Computed values

Ti substituting for Zr (site 1 of 2) in Zr2VN3 (P-3m1) (25% Ti) was studied in DFT-PBE, where its DOS within ~0.4 eV of E_F equals 0.574 states/eV per atom, its total magnetization of the cell equals 0.002 Bohr magnetons and its largest atomic spin magnetic moment equals 0.020 Bohr magnetons.
The (010) surface of monoclinic BaNCSCl (No. 11) (4.6 Å slab) was studied in HSE06@PBE, where its calculated minimum direct energy gap equals 5.372 eV.
orthorhombic NbMoW2Se8 (No. 25) was studied in LDA+SOC, where its DOS within ~0.4 eV of E_F equals 0.344 states/eV per atom.
cubic Sc4Al3Cu (No. 229) was studied in MACE-MPA-0 (machine-learned potential), where its bulk modulus B equals 81 GPa.
The (010) surface of orthorhombic TaWMo (No. 42) (11.5 Å slab) was studied in DFT-PBE, where its workfunction equals 4.65 eV.
MnP-type PdSi (Pnma) was studied in WC, where its volume equals 14.7 Å³/atom. In the lab, PdSi (Pnma) shows a volume of 14.65 Å³/atom (diffraction).
Within PBEsol+D3, AlB3As4 (P-43m) is found to have a calculated energy gap of 0.79 eV.
Within PBEsol+D3, the (001) surface of γ-LiAlO2 (6.3 Å slab) is found to have an IP of 6.34 eV.
A neutral Hf vacancy (site 2 of 2) in GeHf3O8 (P-4m2) (24-atom cell) was studied in DFT-PBEsol, where its average outward displacement of the defect's nearest neighbors equals -0.071 Å and its maximum atomic displacement in the host lattice equals 1.104 Å.
Cd_Ag in cubic Na3AgIn2 (No. 227) (1 of 4 replaced) was studied in PET-OMat-S (machine-learned potential), where its substitution energy equals 0.12 eV.
Within HSE06@PBE, the (110) surface of zinc-blende AlN (9.3 Å slab) is found to have an EA of 2.78 eV. In the lab, AlN (wurtzite, P63mc) shows an electron affinity of 1.9 eV (298 K).
Within PET-MAD-S 1.6 (machine-learned potential), Bi_Sn in orthorhombic SnSi3CGe3 (No. 25) (1 of 4 replaced) is found to have a substitution energy of 0.81 eV.
The (11-20) surface of trigonal Ga2SiTe (No. 156) (8.3 Å slab) was studied in DFT-PBEsol, where its IP equals 4.92 eV.
Within DFT-PBEsol, the (11-20) surface of trigonal YAlN2 (No. 156) (3.5 Å slab) is found to have an EA of 1.96 eV.
Within rev-vdW-DF2, chalcopyrite CuGaSe2 (I-42d) (remark: doubtful: it includes the strain energy of another functional's geometry) is found to have a formation energy from the elements of -0.46 eV per atom. Measurements on CuGaSe2 (I-42d) find a formation enthalpy of -316.6 kJ/mol, or -0.8203 eV/atom.
monoclinic ordered GaTe0.25Se0.75 (No. 8) was studied in MACE-MPA-0+D3(BJ) (machine-learned potential), where its volume equals 25.7 Å³/atom.